Simulation summary

O₂RbSb (space group C2/c) by hybrid DFT (HSE06) -> lattice constant a 8.041 Å, length of lattice vector b 9.371 Å, lattice parameter c 5.579 Å
HgIn₂Te₂ (space group P-1) by DFT (r2SCAN) -> lattice constant a 4.303 Å, length of lattice vector b 6.177 Å, lattice parameter c 11.71 Å
GaHfPt (space group P-62c), Sc_Hf center, 1 of 12 replaced by DFT (r2SCAN) -> lattice constant a 7.143 Å, lattice parameter c 7.009 Å, mean distance between the dopant and its 15 nearest neighbours 3.097 Å, relative variation of the volume per atom 0.040 %
As₂ScY₂ (space group P4/mbm), P_As center, 1 of 12 replaced by DFT (r2SCAN) -> lattice constant a 7.536 Å, lattice parameter c 3.981 Å, mean distance between the dopant and its 9 nearest neighbours 2.968 Å, relative variation of the volume per atom -0.564 %
La₂O₄Sr (space group Fd-3m), Sc_La center, 1 of 8 replaced by DFT (r2SCAN) -> lattice constant a 10.19 Å, mean distance between the dopant and its 6 nearest neighbours 2.198 Å, relative variation of the volume per atom -3.925 %
Al2PSb (space group R3m), Bi substituting for Sb (site 2 of 2), 1 in 8 by DFT (r2SCAN) -> lattice constant a 4.124 Å, lattice parameter c 40.58 Å, mean distance between the dopant and its 4 nearest neighbours 2.653 Å, relative variation of the volume per atom 0.535 %
Cu₂SSiTe₃Zn (space group Cm), Sb_Te center (site 1 of 2), 1 of 12 replaced by DFT (r2SCAN) -> lattice constant a 8.141 Å, length of lattice vector b 8.206 Å, lattice parameter c 7.032 Å, mean distance between the dopant and its 4 nearest neighbours 2.576 Å, relative variation of the volume per atom -0.131 %
Dion–Jacobson layered perovskite BiCsNb₂O₇, F_O center (site 4 of 4), 1 of 28 replaced by DFT (r2SCAN) -> lattice constant a 11.54 Å, length of lattice vector b 5.445 Å, lattice parameter c 5.529 Å, mean distance between the dopant and its 2 nearest neighbours 2.137 Å, relative variation of the volume per atom 1.129 %
Ti4MnIr (space group P4/mmm), Ag substituting for Ir, 1 in 4 by DFT (r2SCAN) -> lattice constant a 3.071 Å, lattice parameter c 9.684 Å, mean distance between the dopant and its 8 nearest neighbours 2.732 Å, relative variation of the volume per atom 1.668 %
2H-CuO₂Y by DFT (r2SCAN) -> lattice constant a 3.531 Å, lattice parameter c 11.37 Å, crystal density 4.990 g/cm3, mean NN distance 1.933 Å, mean separation ⟨d⟩ between yttrium and its 6 closest neighbors 2.282 Å [experiment: a = 3.522, c = 11.42 Å (powder)]
V6Cr5Al (space group C2/m), Ti substituting for V (next to 1 Al, 7 Cr and 6 V), 1 in 12 by DFT (r2SCAN) -> lattice constant a 7.163 Å, length of lattice vector b 12.51 Å, lattice parameter c 4.109 Å, mean distance between the dopant and its 14 nearest neighbours 2.731 Å, relative variation of the volume per atom 1.029 %
Nb5W4Al (space group P4/mmm) by DFT (r2SCAN) -> lattice constant a 3.272 Å, lattice parameter c 15.72 Å, crystal density 12.11 g/cm3, mean NN distance 2.780 Å, shortest interatomic distance 2.748 Å
Al₃As₈Ga₅ (space group P-4m2), Te_As center (next to 1 Al and 3 Ga), 1 of 32 replaced by DFT (r2SCAN) -> lattice constant a 8.058 Å, lattice parameter c 5.693 Å, mean distance between the dopant and its 4 nearest neighbours 2.698 Å, relative variation of the volume per atom 1.312 %
Nb₃Te₄ (space group P6₃/m) by DFT (r2SCAN) -> lattice constant a 10.81 Å, lattice parameter c 3.660 Å [experiment: a = 10.671, c = 3.647 Å (X-ray powder diffraction)]
Ga2B3P5 (space group Imm2), Sn substituting for P (next to 1 B), 1 in 15 by DFT (r2SCAN) -> lattice constant a 3.389 Å, length of lattice vector b 17.91 Å, lattice parameter c 4.931 Å, ⟨d_NN⟩ at the dopant site 2.197 Å, relative variation of the volume per atom 1.716 %
Tl2Pt2O7 (space group Fd-3m) by DFT (r2SCAN) -> lattice constant a 10.19 Å
AsPdRh, (100) film, with a thickness of about 8 Å, orientation given in the ordered crystal's own axes by DFT-PBEsol -> lattice constant a 3.853 Å, length of lattice vector b 6.133 Å, mean NN distance 2.409 Å, thickness excluding van der Waals radii 5.892 Å
BaCaN₄ (space group C2) by DFT (r2SCAN) -> lattice constant a 6.650 Å, length of lattice vector b 4.168 Å, lattice parameter c 6.930 Å
Cl₁₂CoSc₇ (space group R-3), Ti_Sc center (next to 5 Cl and 1 Co), 1 of 14 replaced by hybrid DFT (HSE06) -> lattice constant a 13.28 Å, lattice parameter c 9.248 Å, mean distance between the dopant and its 6 nearest neighbours 2.592 Å, relative variation of the volume per atom -0.880 %
monoclinic arsenic triselenide (space group P2₁/c), Pb_As center (site 2 of 2), 1 of 16 replaced by r²SCAN+D3(BJ) -> lattice constant a 4.296 Å, length of lattice vector b 10.02 Å, lattice parameter c 12.85 Å, mean distance between the dopant and its 3 nearest neighbours 2.816 Å, relative variation of the volume per atom 0.039 %
LaAlO₃ (lanthanum aluminate) (space group Imma), Ge_Al center, dopant: Ge, 12.5% by DFT (r2SCAN) -> lattice constant a 5.380 Å, length of lattice vector b 7.558 Å, lattice parameter c 5.383 Å, mean distance between the dopant and its 6 nearest neighbours 1.880 Å, relative variation of the volume per atom 0.352 %
CaF2 (space group P-62m) by hybrid DFT (HSE06) -> lattice constant a 6.036 Å, lattice parameter c 3.520 Å
AlAsGa₄Sb₄ (space group Cm) by DFT (r2SCAN) -> lattice constant a 7.418 Å, length of lattice vector b 4.286 Å, lattice parameter c 17.66 Å, crystal density 5.185 g/cm3, mean NN distance 2.596 Å, mean separation ⟨d⟩ between arsenic and its 4 closest neighbors 2.547 Å
Au₂GaSr₅ (space group Fmmm), Hg_Ga center, 1 of 4 replaced by DFT (r2SCAN) -> lattice constant a 11.87 Å, length of lattice vector b 11.88 Å, lattice parameter c 15.50 Å, mean distance between the dopant and its 10 nearest neighbours 3.627 Å, relative variation of the volume per atom 0.345 %
CrN₄Ti₂Zr (space group R3m), C_N center (next to 3 Cr and 3 Ti), 1 of 16 replaced by DFT-PBEsol -> lattice constant a 3.048 Å, lattice parameter c 28.98 Å, mean distance between the dopant and its 6 nearest neighbours 2.073 Å, relative variation of the volume per atom 0.412 %
C₅V₂Zr₃ (space group R-3m) by DFT (r2SCAN) (remark: doubtful: the cell's symmetry or starting geometry may have kept it from a lower structure) -> lattice constant a 3.196 Å, lattice parameter c 38.54 Å
Ge₃SiSn (space group Cm), In_Ge center (site 1 of 6), 1 of 18 replaced by DFT (r2SCAN) -> lattice constant a 13.65 Å, length of lattice vector b 4.116 Å, lattice parameter c 10.10 Å, mean distance between the dopant and its 4 nearest neighbours 2.657 Å, relative variation of the volume per atom 1.547 %
β-indium monoselenide (space group P6₃/mmc), Te_Se center, 1 of 16 replaced by r²SCAN+D3(BJ) -> lattice constant a 4.038 Å, lattice parameter c 17.15 Å, mean distance between the dopant and its 3 nearest neighbours 2.801 Å, relative variation of the volume per atom 1.546 %
FePO₄ (iron phosphate) (space group C2), Si_P center, 1 of 4 replaced by DFT-PBEsol -> lattice constant a 7.389 Å, length of lattice vector b 7.568 Å, lattice parameter c 5.239 Å, mean distance between the dopant and its 4 nearest neighbours 1.629 Å, relative variation of the volume per atom 0.186 %
HgO₄Zn₃ (space group Pmn2₁), F_O center (site 2 of 3), 1 of 16 replaced by DFT (r2SCAN) -> lattice constant a 6.723 Å, length of lattice vector b 5.793 Å, lattice parameter c 5.438 Å, mean distance between the dopant and its 3 nearest neighbours 2.133 Å, relative variation of the volume per atom 1.459 %
HfRhAs (space group Pnma) by DFT (r2SCAN) -> lattice constant a 6.575 Å, length of lattice vector b 3.901 Å, lattice parameter c 7.567 Å
HfTa2WSi2 (space group Fmm2) by DFT (r2SCAN) -> lattice constant a 5.057 Å, length of lattice vector b 8.755 Å, lattice parameter c 8.735 Å, crystal density 13.40 g/cm3, mean NN distance 2.599 Å, mean separation ⟨d⟩ between tantalum and its 15 closest neighbors 3.023 Å